First-principles data

We ran GGA-PBEsol on ordered W0.5Mo0.5O3 (P4/mmm) (2.5 GPa) and found that its volume per atom is 14 Å³ per atom.
Measurements on PbS (Fm-3m) find a volume of 25.98 Å³/atom (200 K, diffraction). When galena (PbS) (Fm-3m) is calculated with DFT-LDA, the volume per atom is 25 Å³ per atom.
We ran GFN1-xTB (tight binding) on Nb1 S2 Se6 W3 (Pm) and found that its lowest optical-branch frequency at the BZ center (negative for an imaginary mode) is 21.39 cm⁻¹.
We ran GGA-PBEsol on Li2AgSbO4 (P-6m2) and found that its density of electronic states g(E) within roughly 0.2 eV on either side of the Fermi level is 0.236 states/eV per atom.